We ran r2SCAN on kesterite Cu$_{2}$ZnGeTe$_{4}$ (+0.5% uniaxial strain parallel to [001]) and found that its average lateral strain is -0.179 %.
We ran SevenNet-0 (machine-learned potential) on intermetallic W$_{4}$Cr$_{3}$ in R-3m and found that its enthalpy of formation is 0.0 eV per atom.
We ran rVV10 on FeNb2TeS5 in Cm and found that its enthalpy of formation is -0.8 eV per atom.
We ran rSCAN on Al$_{2}$NP in R3m (+0.8% (10-10) biaxial strain) and found that its computed E$_{g}$ is 0.0 eV.
We ran HSE12 on CuTa2Sb3 in P-4m2 and found that its C$_{33}$ is 274.5 GPa, its C$_{44}$ is 93.44 GPa, its Poisson's ratio (Voigt–Reuss–Hill average) is 0.249, its speed of sound (longitudinal, polycrystalline) is 4.776 km/s, its polycrystalline transverse sound velocity is 2.760 km/s and its Debye temperature Θ$_{D}$ from the average sound velocity is 339.2 K.
When Ca$_{3}$GeO in Imma (+2% uniaxial strain parallel to [100]) is calculated with TASK, the computed E$_{g}$ is 0.8 eV. Experimentally, unstrained Ca3GeO (Imma) has a band gap of 0.8 eV (powder, diffuse reflectance).
We ran MS2 on niobium rhodium thallium antimonide (Nb$_{2}$Rh$_{2}$TlSb) in I-42d (remark: doubtful: it includes the strain energy of another functional's geometry) and found that its enthalpy of formation is -0.4 eV per atom.
When barium gallium oxide (Ba$_{2}$GaO$_{4}$) in I4/mmm is calculated with SCAN+rVV10, the atomic volume is 15 Å3/atom.
We ran OFR2 on intermetallic Ba$_{2}$Sr$_{2}$Zn in I4/mmm (+1.5% uniaxial strain parallel to [100]) and found that its computed E$_{g}$ is 0.0 eV.
We ran HISS on HfZr2VN4 in Cm (+1.5% uniaxial strain along [100]) and found that its magnetization M is 0.0 μB/atom.
When barium molybdenum sulfide (BaMoS$_{3}$) in Pm-3m is calculated with PBEsol+SOC, the N(E) within ~0.2 eV of E$_{F}$ is 0.551 states/eV per atom.
We ran mBEEF on Pr$_{2}$Hf$_{2}$O$_{5}$S$_{2}$ in I4/mmm and found that its magnetization M is 0.4 μB/atom.
When potassium silver bromide (K$_{2}$Ag$_{3}$Br$_{5}$) in C2/m is calculated with WC, the electron effective mass m* is 0.30 m_0.
We ran r2SCANh on SnSSe in Ima2 (Ima2 order with 57% unlike pairs) (remark: doubtful: it includes the strain energy of another functional's geometry) and found that its configurational energy relative to the ordered Ima2 structure containing 71% unlike pairs is -2.030 meV atom⁻¹.
When La$_{4}$SeS$_{3}$O$_{4}$ in Cm (under 6 GPa pressure) is calculated with r2SCAN (remark: doubtful), the hole conductivity effective mass (directional harmonic mean) is 0.864 m_0.
When intermetallic Nb$_{3}$TaTi$_{4}$ in P4/mmm is calculated with LDA, the N(E) within ~0.2 eV of E$_{F}$ is 1.946 states/eV per atom.
When In$_{2}$SnGeO$_{7}$ in Cm is calculated with r2SCAN, the electron effective mass m* is 0.25 m_0.
When intermetallic MnCoZn$_{2}$ in P4/mmm is calculated with PBEsol, the atomic volume is 12 Å3/atom.
We ran evGW@r2SCAN on titanium platinum sulfide (Ti$_{3}$PtS$_{8}$) in R-3m (+1.5% (0001) biaxial strain) and found that its computed lowest direct bandgap is 1.379 eV.
When intermetallic Ta$_{5}$Ag$_{3}$ in C2/m (-0.8% (010) biaxial strain) is calculated with MACE-MPA-0 (machine-learned potential), the atomic volume is 18 Å3/atom.
We ran r2SCAN on intermetallic Pt$_{4}$Mg$_{3}$Al in I4/mmm and found that its enthalpy of formation is -1.0 eV per atom.
We ran PBEsol on TaO2 in P21/c and found that its N(E) within ~0.4 eV of E$_{F}$ is 0.147 states/eV per atom.
When RbFeF6 in R-3m is calculated with HSE06, the computed E$_{g}$ is 3.6 eV.
When Zr$_{4}$C$_{2}$NO in Imma is calculated with HSE06, the computed E$_{g}$ is 0.0 eV.
We ran PET-OMat-S+D3(BJ) (machine-learned potential) on C8H10N2O3 in Cc (at 4 GPa) and found that its atomic volume is 8 Å3/atom. In experiments on C8H10N2O3 (Cc) at ambient pressure, the volume is 10.17 Å³/atom (223 K, diffraction).
When lead zirconate in R-3c is calculated with PBEsol, the electron effective mass m* is 0.41 m_0.
When intermetallic HfTiNbSn in P4mm is calculated with LDA, the atomic volume is 18 Å3/atom.
We ran LDA on ScGeTe4 in Cmc21 and found that its computed E$_{g}$ is 0.0 eV.
When W$_{2}$MoSiC$_{4}$ in P3m1 ((0001) in-plane biaxial strain of -3%, no out-of-plane cell relaxation) is calculated with HISS, the computed E$_{g}$ is 0.0 eV.
When intermetallic Fe$_{7}$Ni in Pmmm is calculated with EAM (force field), the Voigt–Reuss–Hill shear modulus is 72.36 GPa, the modulus of elasticity (Hill average) is 189.2 GPa, the Poisson's ratio (Voigt–Reuss–Hill average) is 0.308, the speed of sound (longitudinal, polycrystalline) is 5.719 km/s, the polycrystalline transverse sound velocity is 3.014 km/s and the Debye temperature Θ$_{D}$ from the average sound velocity is 441.7 K.
When calcium vanadium chromium fluoride (Ca$_{2}$VCrF$_{10}$) in P-1 (under 6 GPa pressure) is calculated with HSE06, the magnetization M is 0.4 μB/atom.
We ran r2SCAN on barium chromium selenide (BaCrSe$_{3}$) in Pm-3m (remark: not the ground state) and found that its N(E) within ~0.2 eV of E$_{F}$ is 0.666 states/eV per atom, its spin polarization P close to the Fermi level is 33.54 %, its Voigt–Reuss–Hill shear modulus is 20.25 GPa, its modulus of elasticity (Hill average) is 54.47 GPa, its C$_{11}$ is 97.42 GPa and its C$_{12}$ is 39.00 GPa.